Calculated properties

Within r²SCAN, CaSnN2 (R-3m) is found to have a r2SCAN band gap without spin-orbit coupling of 2.16 eV. Experiment gives it a band gap of 2.3 eV (UV-vis diffuse reflectance). Mo2Rh3Zn (No. 123) was studied in r²SCAN, where its spectral width of the hyperbolic regime equals 0.00 eV and its mean interband ε″ (800–2500 nm) equals 42.